DFT results

When NbWMo in I4mm is calculated with GGA-PBEsol, the formation energy from the elements is -0.09 eV per atom.

We ran GGA-PBEsol on BaLaAl2Ge2 in P-3m1 and found that its average DOS within approximately ±0.4 eV of the Fermi level is 0.462 states/eV per atom.

When Na on the Zn site in LiNbO3-type zinc metatitanate in R3c (1 out of 8) is calculated with MACE-MPA-0 (machine-learned potential), the energy of substitution is 0.03 eV.

We ran r²SCAN on a neutral Mo vacancy (site 1 of 2) in a sheet of TaMo2S6 (27-atom cell) and found that its thickness d from the bottommost to the topmost atom is 3.163 Å, its average nearest-neighbor outward relaxation at the defect site is 0.072 Å and its maximum host-atom displacement is 0.106 Å.

We ran Hartree-Fock on Ba1 Sn2 Sr3 Te6 in P1 (remark: doubtful: it includes the strain energy of another functional's geometry) and found that its excess enthalpy over a mechanical mixture of C2/c Ba₂SnTe₃ and C2/c Sr₂SnTe₃ is -1.510 meV per atom.

We ran r²SCAN on a (100)-oriented surface of potassium cuprate(III) in Cmcm (film thickness 6.7 Å) and found that its VBM depth below vacuum is 3.97 eV.

We ran GGA-PBEsol on B on the Si site in Cu2 Mn1 Se4 Si1 in I4̄2m (1 out of 4) and found that its net spin magnetization integrated over the cell is 19 μ_B and its maximum spin magnetic moment on a single atom is 4.121 μ_B.

When Pt4 Rh1 in I4/m is calculated with GGA-PBEsol (remark: doubtful: the average over energy may be far from the value at the Fermi level itself, and can even change the other way), the average DOS within approximately ±0.4 eV of the Fermi level is 1.564 states/eV per atom.

We ran HSE on the (010) surface of YTaN2O in Pmc21 (12.2 Å film) and found that its CBM depth below vacuum is 2.52 eV.

We ran r²SCAN on Se on the P site in paraelectric SnPS₃ (1 out of 8) and found that its net spin magnetization integrated over the cell is 1 μ_B and its maximum spin magnetic moment on a single atom is 0.428 μ_B.

Measurements on undoped Ba1 O6 Sr1 W1 Zn1 (Fm-3m) find a band gap of 3.5 eV (powder, 295 K, diffuse reflectance). We ran CAM-B3LYP on a neutral Zn-on-Sr antisite in Ba1 O6 Sr1 W1 Zn1 in F4̄3m (40-atom simulation cell) (remark: doubtful: the cell's symmetry or starting geometry may have kept it from a lower structure) and found that its theoretical maximum gap around the Fermi energy is 5.426 eV and its theoretical ε(lowest unoccupied) − ε(highest occupied) is 5.426 eV.

We ran EAM (force field) on Al4 Cu1 Ti2 in R3m and found that its bulk modulus B is 70 GPa.

When In on the Au site (5-fold site) in Ag1 Au3 Ga4 Sr2 in C222 (1 out of 9) is calculated with MACE-MPA-0 (machine-learned potential), the energy of substitution is 0.76 eV.

We ran HSE on a neutral Au vacancy in Ba4Rh2AuZn in P-6m2 (32-atom cell, from the pure elements) (remark: doubtful: it includes the strain energy of another functional's geometry) and found that its formation energy E_f is 1.07 eV.

When Ag2 In2 Se1 Te3 in C2 is calculated with r²SCAN, the formation energy from the elements is -0.41 eV per atom.

We ran r2SCAN+rVV10 on Bi substituting for Pb in zero-dimensional perovskite Cs4PbBr6 in R-3c (1 in 4) (remark: doubtful: it includes the strain energy of another functional's geometry) and found that its energy of substitution is 2.47 eV.

When a (010)-oriented surface of Ge1 Mg2 O6 Si1 in P2₁/c (film thickness 10.1 Å) is calculated with GGA-PBEsol, the VBM depth below vacuum is 6.39 eV.

We ran SG4 on Sn on the Mg site in C1 Mg1 Ti3 in Pm3̄m (1 out of 8) and found that its average DOS within approximately ±0.4 eV of the Fermi level is 0.649 states/eV per atom.

When the (010) surface of Hf2CoSi2 in C2/m (3.8 Å film) is calculated with HSE (remark: doubtful: it includes the strain energy of another functional's geometry), the E_surf is 2.57 J/m^2.

When BaCuSF in P4/nmm is calculated with HSE, the formation energy from the elements is -2.24 eV per atom.

When a neutral Se-on-P antisite in AlPSe3 in C2/m (30-atom cell) is calculated with HSE06+D3(BJ), the theoretical ε(lowest unoccupied) − ε(highest occupied) is 0.757 eV, the net spin magnetization integrated over the cell is 1 μ_B and the maximum spin magnetic moment on a single atom is 0.247 μ_B.

When Pb on the Zn site in wurtzite-derived Zn₂PN₃ (1 out of 12) is calculated with HSE, the energy of substitution is 4.07 eV.

When Hf4Ti4NiPd3 in Pm is calculated with r²SCAN, the formation energy from the elements is -0.39 eV per atom.

When O on the S site in tantalum(IV) sulfide in R3̄m (5.56% O doping) is calculated with rVV10 (remark: doubtful: a reported test of magnetic order or of stability may not show what is said of it), the average DOS within approximately ±0.4 eV of the Fermi level is 0.394 states/eV per atom.